First-principles data

MACE-MPA-0 (machine-learned potential) gives CdPbS$_2$ (space group P3m1, No. 156) an atomic volume of 30.8 Å³/atom.
HSE gives a free-standing 2D crystal of SSe$_2$SnTeTi (biaxial in-plane strain ε = +0.5%) (remark: doubtful: the step to a band edge, which was taken from another method's bands, may not hold here) a calculated minimum direct band gap of 0.523 eV.
GGA-PBE predicts that AlAs$_4$B$_2$In (space group R3m, No. 160) has a ρ of 4.824 g/cm^3, an average nearest-neighbor distance ⟨d$_{NN}$⟩ of 2.238 Å, an a-axis lattice constant of 3.797 Å and a cell parameter along the c axis of 38.31 Å.
rSCAN gives GeSi$_3$ (space group P3m1, No. 156) a calculated energy gap of 0.59 eV.
HSE predicts that Hf$_2$O$_8$TiZr (space group P$\bar{4}$2m, No. 111) has a calculated minimum direct band gap of 5.200 eV.
rev-vdW-DF2 predicts that HfMoS$_4$ (space group C2/m, No. 12) has a density of states N(E) averaged over approximately E$_F$ ± 0.2 eV of 0.594 states/eV per atom.
r²SCAN predicts that AlInN$_3$Sc (space group P3m1, No. 156) has a calculated minimum direct band gap of 1.701 eV.
GGA-PBE gives RuCS (space group Pmn21) (-3.6% biaxial strain in the (100) plane) an atomic volume of 11.4 Å³/atom.
LAK predicts that Co$_7$Ta$_3$W$_3$ (space group R3m, No. 160) has a density of states N(E) averaged over approximately E$_F$ ± 0.4 eV of 1.021 states/eV per atom.
vdW-DF-cx predicts that Co$_2$Fe$_5$Ni$_2$Pd (space group P4/mmm, No. 123) (P = 2 GPa) has a calculated energy gap of 0.00 eV.
SevenNet-0 (machine-learned potential) predicts that silver(I) bromide (space group F$\bar{4}$3m, No. 216) (under biaxial strain of +1.5% in the (001) plane) has a strain energy of 0.505 meV atom⁻¹ and a mean in-plane stress σ$_∥$ (positive = tensile) of 0.184 GPa.
MACE-MPA-0 (machine-learned potential) predicts that NbO$_6$Sr$_2$Ti (space group P4/mmm, No. 123) has an elastic stiffness coefficient c$_{44}$ of 76.35 GPa.
r²SCAN gives AgGa$_2$Hf (space group P4/mmm, No. 123) (under biaxial strain of -1.5% in the (001) plane) (remark: doubtful) a strain energy of 5.499 meV atom⁻¹.
In the lab, PbTiO3 (P4mm) shows a volume of 12.63 Å³/atom (diffraction). GGA-PBE gives tetragonal perovskite lead titanium oxide an atomic volume of 14.1 Å³/atom.
PET-OMAD-S (machine-learned potential) gives Hg$_2$STe (space group P4/mmm, No. 123) an atomic volume of 23.9 Å³/atom.
GGA-PBE predicts that AgAsNa (space group P6$_3$/mmc, No. 194) has an E$_f$ of -0.15 eV/atom.